* rubidium silver hafnium telluride (Rb₂Ag₂HfTe₄) (C2/m), under biaxial strain of +2% in the (001) plane: r²SCAN calculated Eg (direct) 0.180 eV
* L-LiTa₃O₈: MACE-MPA-0 (machine-learned potential) bulk modulus B 98 GPa
* ditantalum pentoxide (C2/m), pressure: 6 GPa: LDA calculated Eg (direct) 2.087 eV; vs experiment: Ta2O5 (Amm2) at ambient pressure: band gap = 4.0 eV (powder, diffuse reflectance)
* AlB2-type tantalum diboride (P6/mmm), uniaxially strained by +3.6% along [11-20], zero transverse strain: PET-MAD-S 1.6 (machine-learned potential) total energy per atom referenced to zero strain 16.84 meV atom⁻¹, axial stress under uniaxial loading (tensile positive) 15.87 GPa
* K₂CdSn intermetallic (Cmcm): SevenNet-0 (machine-learned potential) lowest zone-center optical phonon frequency (negative if imaginary) 37.80 cm-1
* ruthenium tetraoxide (C2/c), under biaxial strain of -3% in the (100) plane: PET-OMAD-S+D3(BJ) (machine-learned potential) total energy per atom referenced to zero strain 2.093 meV atom⁻¹, average in-plane normal stress (+ tensile, − compressive) -0.815 GPa
* aluminum lead niobium oxide (AlPb₂NbO₆) (Amm2): r²SCAN volume 12 Å3/atom
* Ag₇Pb₃ intermetallic (C2/m), pressure: 10 GPa: r²SCAN lattice parameter a 15.31 Å, unit cell dimension b 4.164 Å, c-axis lattice parameter 6.016 Å, mass per unit volume 12.21 g/cc, nearest-neighbor distance averaged over all atoms 2.912 Å, smallest first-neighbour distance of silver 2.904 Å
* FeRh₃Al₂ intermetallic (P4/mmm), under biaxial strain of -2.4% in the (001) plane: rSCAN total magnetic moment per atom 0.7 μB per atom
* C₁₆H₂₈CuN₂O₂ (C2/c), under biaxial strain of -1.5% in the (100) plane: r2SCAN+D3(BJ) total magnetic moment per atom 0.0 μB per atom
* In3Ga2As3Sb2 (Imm2), -1.5% uniaxial strain along [010]: r²SCAN largest Ga–ligand distance in the first coordination shell 2.634 Å, mean transverse strain ε_trans 0.400 %
* Ni₂Al intermetallic (I4/mmm): HSE06 volume 11 Å3/atom
* Zn₃Cd₃Se₅Te (C2/m): LDA average DOS within approximately ±0.4 eV of the Fermi level 0.276 states/eV per atom
* MnRh₂Ga₄ intermetallic (P4/mmm): PBEsol total magnetic moment per atom 0.0 μB per atom
* ScTlS₂O₈ (P-3m1): MACE-MPA-0 (machine-learned potential) lowest zone-center optical phonon frequency (negative if imaginary) -70.13 cm-1
* ZnTi₄In₅ intermetallic (P4/mmm): PBEsol volume 19 Å3/atom